Simulation summary

FeCo6 (space group Cmcm) by DFT (LDA) → near-Fermi-level density of states (DOS, window half-width ≈ 0.4 eV) 1.307 states/eV per atom, spin polarization near the Fermi level -39.51 %, largest local spin magnetic moment μ_spin 2.314 μB
SiO2 (space group Ima2), +1.6% biaxial strain in the (001) plane by DFT (PBEsol) → electron effective mass 0.61 m_e; vs observed: SiO2 (amorphous): electron mass 0.5 m_e (film, tunnelling effective mass, thermally grown thin oxide, Fowler-Nordheim tunnelling)
CaLaPd4Ge4 (space group C2/m) by DFT (PBEsol) → E_form -0.81 eV atom⁻¹
MoSeTe, two-dimensional crystal, under an in-plane biaxial strain of +2.4% by DFT (PBE) → VBM depth below vacuum 5.13 eV
hexagonal niobium phosphide (NbP) (space group P-6m2) by PET-OMAD-S (machine-learned potential) → average volume per atom 15.5 Å3/atom
rhombohedral Au₄Zn (space group R-3m), biaxial ε∥ = +1.2%, (0001) plane by DFT (PBE) → ε⊥ (normal to the (0001) plane) -1.508 %
tetragonal barium titanate (space group P4mm), ε_[001] = +1%, uniaxial by rigid-ion Morse (force field) (remark: doubtful) → average volume per atom 12.9 Å3/atom; vs observed: unstrained BaTiO3 (P4mm): volume 12.86 Å³/atom (diffraction)
tetragonal CuAl₃ (space group I4/mmm) by WC → near-Fermi-level density of states (DOS, window half-width ≈ 0.2 eV) 0.341 states/eV per atom, avg. Fermi velocity vF 12.77 10⁵ m/s
trigonal Zn₃SSeTe (space group P3m1), biaxial ε∥ = -1.5%, (11-20) plane by DFT (PBE) → cell parameter a 4.054 Å, unit cell dimension c 19.79 Å, theoretical density 5.059 g/cm³, average nearest-neighbor distance 2.447 Å, minimum first-shell distance around Se 2.450 Å, longest Se bond length in the first coordination shell 2.491 Å
monoclinic RuPdIr₂Ge₄ (space group Pm) by DFT (PBEsol) → near-Fermi-level density of states (DOS, window half-width ≈ 0.2 eV) 0.394 states/eV per atom
Sb₂STe₂, two-dimensional crystal, under an in-plane biaxial strain of +1.5% by SevenNet-l3i5 (machine-learned potential) → lowest zone-center optical phonon frequency (negative if imaginary) 24.13 cm⁻¹
Pb3HfZr2O9 (space group P3m1) by DFT (LDA) (remark: doubtful: it includes the strain energy of another functional's geometry) → E_form -2.82 eV atom⁻¹
monoclinic Pt₃S₂Se₄ (space group C2/m), ε_[010] = -0.8%, uniaxial by rev-vdW-DF2 → longest S bond length in the first coordination shell 2.421 Å, mean lateral strain ε_lat 0.406 %
marcasite iron ditelluride by DFT (PBEsol) → incompressibility 111 GPa
tetragonal AuBiZr₂O₆ (space group P4/mmm) by MACE-MPA-0 (machine-learned potential) → average volume per atom 14.3 Å3/atom
hexagonal ordered W₀.₂₅Mo₀.₇₅S₂ (space group P-6m2), uniaxially strained by +1.5% along [11-20], zero transverse strain by GFN1-xTB (tight binding) (remark: doubtful: it relaxed to a cell whose proportions differ from the given one's by over 8%) → electron effective mass 0.85 m_e
theophrastite (H₂NiO₂), at 1 GPa by B3LYP → theoretical band gap Eg 4.58 eV; vs observed: H2NiO2 (P-3m1): optical gap 3.7 eV (approximate, p-type, discharged electrode material, optical absorption)
Li2MnF6 (space group P42/mnm) by MACE-MPA-0 (machine-learned potential) → average volume per atom 10.9 Å3/atom; vs observed: Li2MnF6 (P-3m1): volume 10.44 Å³/atom (diffraction)
β-tin, ε_[110] = -0.8%, uniaxial by DFT (PBEsol) → lowest zone-center optical phonon frequency (negative if imaginary) 49.13 cm⁻¹
Ta2NbPO10 (space group Amm2) by DFT (PBE) → theoretical density 4.915 g/cm³, average nearest-neighbor distance 1.764 Å, cell parameter a 6.870 Å, b-axis length 6.979 Å, unit cell dimension c 9.100 Å, average of the 3 shortest interatomic distances from the P site 1.554 Å
orthorhombic PdCuAuSn (space group Pmm2), biaxial ε∥ = -2.4%, (100) plane by DFT (PBEsol) → average volume per atom 15.8 Å3/atom
Cu (space group Fm-3m) by DFT (r2SCAN) → average volume per atom 11.5 Å3/atom; vs observed: volume 11.60 Å³/atom (diffraction)
monoclinic Sc₂InBN₄ (space group P2/m) by DFT (r2SCAN) → electron effective mass 0.33 m_e
tetragonal CuSnO₂ (space group P4/nmm) by DFT (r2SCAN) → near-Fermi-level density of states (DOS, window half-width ≈ 0.2 eV) 0.350 states/eV per atom
hexagonal LaPt₅ (space group P6/mmm) by DFT (r2SCAN) (remark: doubtful) → near-Fermi-level density of states (DOS, window half-width ≈ 0.2 eV) 0.590 states/eV per atom
trigonal ordered MgSe₀.₇₅Te₀.₂₅ (space group P3m1), ε_[1-100] = +0.8%, uniaxial by HSE06@PBE → theoretical minimum direct band gap 2.443 eV
orthorhombic Hf₂ZrGeO₈ (space group Amm2) by DFT (PBE) → electron effective mass 0.74 m_e
orthorhombic In₂AlGaSb₂As₂ (space group Fmm2) by MACE-MPA-0 (machine-learned potential) → Debye temperature ΘD from the average sound velocity 226.3 K
monoclinic ordered Mo₀.₅W₀.₅S₂ (space group C2/m) by PBE+D3(BJ) → minimum first-shell distance around S 2.399 Å, longest S bond length in the first coordination shell 2.406 Å
orthorhombic MnNbC₂ (space group Amm2) by PET-OMat-S (machine-learned potential) (remark: without LO-TO splitting) → top zone-centre optical mode 791 cm⁻¹
wurtzite GaAs (space group P63mc) by Tersoff (force field) → average volume per atom 22.6 Å3/atom; vs observed: GaAs (F-43m): volume 22.59 Å³/atom (diffraction)
Na3Cl2I (space group P-3m1), +2.4% biaxial strain in the (0001) plane by DFT (PBE) → ΔE vs. the undeformed cell 2.834 meV per atom, average of the two in-plane principal stresses (tension taken as positive) 0.826 GPa